Calculations on neutral silicon on the iridium site (site 1 of 3) in tetragonal calcium tantalum iridium silicide (Ca2TaIr4Si3) (P-4m2) (periodic cell with 30 atoms) with r2SCAN+rVV10 yield a density of states within about 0.4 eV of the Fermi energy of 0.491 states/eV per atom.
With r²SCAN, we obtain for the (010) facet of monoclinic lead tin sulfide (PbSnS2) (C2/m) (12.3 Å thick layer) (remark: doubtful: the cells may differ in a second way, such as a distortion that only some of them made, so their differences needn't come from the stated change) an ionization energy of 4.5 eV.
With GGA-PBEsol, we obtain for Sb substituting for Sn (site 1 of 2) in GdRu4Sn6 (I-42m) (16.7% Sb) a near-E_F spin polarization of -17.48 %, a total magnetic moment per cell of 6.997 μB and a largest atomic spin magnetic moment of 6.978 μB.
With r²SCAN, we obtain for triclinic ordered Ta0.5Nb1.5S5 (P1) an average distance d_avg from Nb to the 6 nearest atoms of 2.520 Å.
Calculations on the (11-20) surface of ScZrPSe (R3m) (3.7 Å film) with r²SCAN yield a work function of 3.9 eV.
With MS2, we obtain for a neutral Pb vacancy (site 1 of 3) in Mg2Pb3S3Se2 (Cm) (30-atom cell, from the pure elements) (remark: doubtful: it includes the strain energy of another functional's geometry) an energy of formation of 2.1 eV.
Calculations on monoclinic cesium bromide (CsBr2) (C2/m) with r²SCAN yield a compression modulus of 10 GPa.
With r²SCAN, we obtain for tetragonal barium niobium oxide (BaNb4O6) (P4/mmm) a cell length a of 4.192 Å and a cell parameter along the c axis of 8.215 Å. When it is measured, a = 4.182, c = 8.213 Å (X-ray diffraction).
Calculations on Sr substituting for Hf in Hf2S (P63/mmc) (1 in 16) with rSCAN yield a density of states within about 0.4 eV of the Fermi energy of 0.324 states/eV per atom.
With GGA-PBEsol, we obtain for indium incorporated on the zinc sublattice (next to 5 Ir, 1 Sr and 4 Zn) in monoclinic intermetallic SrIr5Zn7 (C2) (1 out of 14) a substitution energy of 0.2 eV.
With DD-r2SCANH, we obtain for cubic AgBC4N4 (P-43m) a computed max. energy gap near E_F of 8.806 eV and a computed HOMO-LUMO energy gap ΔE_HL of 8.806 eV.
Calculations on the (0001) surface of Ni3In (P63/mmc) (6.2 Å film) with HSE yield a computed E_gap of 0.0 eV. Experiment gives bulk Ni3In (P63/mmc) a band gap of 0 eV (a metal, no gap).
With LDA, we obtain for manganese incorporated on the cadmium sublattice (site 2 of 4) in monoclinic Mg2Cd4S5Se (Cm) (1 out of 12) a total magnetic moment per cell of 5 μB and a largest atomic spin magnetic moment of 4.648 μB.
With PET-OMat-S (machine-learned potential), we obtain for triclinic ordered Mg0.25Cd0.25Hg0.5Se (P-1) (remark: doubtful: it relaxed to a cell whose proportions differ from the given one's by over 8%) a G_H of 7.15 GPa, a Hill-averaged Young's modulus of 17.70 GPa, a maximum zone-centre vibrational frequency of the computational cell of 293.0 cm⁻¹, a Poisson's ratio from the Hill-averaged bulk and shear moduli of 0.238, a longitudinal wave velocity of the polycrystalline aggregate of 1.846 km s⁻¹ and a speed of sound (shear waves, polycrystal) of 1.083 km s⁻¹.
Calculations on triclinic ZrSOI2 (P-1) with rev-vdW-DF2 yield a V/N of 28 Å³/atom.
With vdW-DF2, we obtain for a (10-10)-oriented hexagonal intermetallic LuAuIn surface (P-62m) (20.0 Å thick layer) a computed E_gap of 0.0 eV.
With GGA-PBEsol, we obtain for a thin film exposing the (001) face of nickel gold silicide (Ni4Au2Si7) (≈8-Å-thick layer) a computed E_gap of 0.0 eV.
With r²SCAN, we obtain for Pb substituting for Ga (site 1 of 3) in Sr2PtPd3Ga4 (P-4m2) (1 in 16) a cell length a of 4.446 Å, a cell parameter along the c axis of 10.22 Å, a mean distance between the dopant and its 4 nearest neighbours of 2.733 Å and a volume change per atom of 1.508 %.
Calculations on BiSb7 (R3m) with LDA (remark: doubtful: it includes the strain energy of another functional's geometry) yield a mixing energy relative to Bi and Sb in the R-3m structure of 4.184 meV per atom.
Calculations on a neutral vacant gold site in tetragonal intermetallic BaMgAu2Ga (I-4m2) (periodic cell with 25 atoms) with r²SCAN yield a density of states within about 0.4 eV of the Fermi energy of 0.515 states/eV per atom.
Calculations on tetragonal Mg2ScTiRh2Pt2 (P-42m) with AM05 (remark: doubtful: it includes the strain energy of another functional's geometry) yield a ΔH_mix relative to MgScRhPt (P-42m) and MgTiRhPt (P-42m) of 12.21 meV per atom.
Calculations on a (11-20)-oriented rhombohedral intermetallic LaAuCu2 surface (R3m) (8.6 Å thick layer) with HSE (remark: doubtful: it includes the strain energy of another functional's geometry) yield a surface energy γ of 1.0 J m-2.
With r²SCAN, we obtain for a (010)-oriented monoclinic ordered Mg0.4Cd0.4Zn0.2S surface (Cm) (4.0 Å thick layer) an electron affinity χ of 3.3 eV.
With SG4, we obtain for triclinic intermetallic La6IrNi (P-1) a density of states within about 0.4 eV of the Fermi energy of 1.285 states/eV per atom.
With SOGGA, we obtain for niobium incorporated on the scandium sublattice in trigonal scandium zirconium tin carbide (ScZrSnC) (P-3m1) (1 out of 8) (remark: doubtful: it includes the strain energy of another functional's geometry) a substitution energy of -0.1 eV.
With MACE-MPA-0 (machine-learned potential), we obtain for antimony incorporated on the germanium sublattice in monoclinic ordered Sn0.4Ge0.2Si0.4 (C2/m) (1 out of 6) a substitution energy of 0.2 eV.
With r²SCAN, we obtain for a neutral vacant zinc site in cubic intermetallic FeRhPdZn (F-43m) (periodic cell with 32 atoms) a density of states within about 0.4 eV of the Fermi energy of 0.517 states/eV per atom, a near-E_F spin polarization of -60.53 %, a total magnetic moment per cell of 34.2 μB and a largest atomic spin magnetic moment of 3.485 μB.
With LDA, we obtain for orthorhombic intermetallic Ca3Ir2Zn3 (Cmcm) (remark: doubtful: it includes the strain energy of another functional's geometry) an enthalpy of formation of -0.3 eV per atom.
With r²SCAN, we obtain for strontium incorporated on the rubidium sublattice in orthorhombic intermetallic Rb2AuBi (Cmcm) (1 out of 16) a cell length a of 11.19 Å, a lattice constant b of 7.929 Å, a cell parameter along the c axis of 7.201 Å, a mean distance between the dopant and its 15 nearest neighbours of 4.115 Å and a volume change per atom of -0.238 %.
Calculations on a neutral vacant gold site (next to 1 Au, 12 Ni and 3 Sc) in rhombohedral intermetallic ScNi8Au3 (R3m) (periodic cell with 36 atoms) with GGA-PBEsol yield a density of states within about 0.4 eV of the Fermi energy of 1.193 states/eV per atom.
With GGA-PBEsol, we obtain for vanadium incorporated on the silver sublattice in delafossite AgGaO2 (R-3m) (1 out of 7) (remark: doubtful: differences from other cells or methods may come from unequal k-meshes, smearings or other settings) a largest atomic spin magnetic moment of 1.445 μB.
With rev-vdW-DF2, we obtain for a (001)-oriented orthorhombic intermetallic HfAuIn surface (Cmcm) (5.1 Å thick layer) (remark: doubtful: it includes the strain energy of another functional's geometry) a surface energy γ of 1.5 J m-2.